{"formula": "WSSe", "case": "atomically thin sheet", "xc": "PBE", "remark": "doubtful", "conduction band minimum below the vacuum level [eV]": 3.77}
{"formula": "AuCu2Ni", "sg": "P2/m", "xc": "EAM (force field)", "polycrystalline shear modulus in the Voigt-Reuss-Hill approximation [GPa]": 28.37, "Young's modulus (Voigt–Reuss–Hill average) [GPa]": 78.50, "max. Γ phonon freq. (computed cell) [1/cm]": 237.4, "enthalpy of mixing ΔH_mix from the R-3m end members NiCu3 and NiAu3 [meV atom⁻¹]": -57.35, "VRH Poisson's ratio": 0.384, "longitudinal wave speed cL in a polycrystal [km s⁻¹]": 3.507}
{"formula": "SnZnPAs", "sg": "R3m", "xc": "PBE", "calculated energy band gap [eV]": 0.00}
{"formula": "W2Mo3S3Se7", "sg": "Cm", "case": "Cl substituting for S (site 3 of 3), 1 in 6", "xc": "r2SCAN+D3(BJ)", "remark": "doubtful: the moment doesn't fit the electron count, so bands are partly filled on this k-mesh", "cell spin magnetic moment [μ_B]": 0.778, "largest local spin magnetic moment μ_spin [μ_B]": 0.435}
{"formula": "Nb3AsP2", "sg": "Imm2", "xc": "PBE", "electronic density of states near the Fermi level (within about 0.4 eV) [states/eV per atom]": 0.288}
{"formula": "TiZrHf2N4", "sg": "C2/m", "xc": "PET-OMat-S (machine-learned potential)", "average volume per atom [Å³/atom]": 11.4}
{"formula": "GaInS3", "sg": "R3c", "xc": "PBE0@PBE", "calculated energy band gap [eV]": 1.94, "expt.": "GaInS3 (P61): band gap = 2.73 eV (imaging spectroscopic ellipsometry)"}
{"formula": "AuAgSSe(11-20) slab", "sg": "R3m", "case": "thickness t = 4.0 Å", "xc": "LDA", "average distance from each atom to its closest neighbor [Å]": 2.366, "height difference between the highest and lowest nuclei in the film [Å]": 3.086, "min. internuclear distance [Å]": 2.316}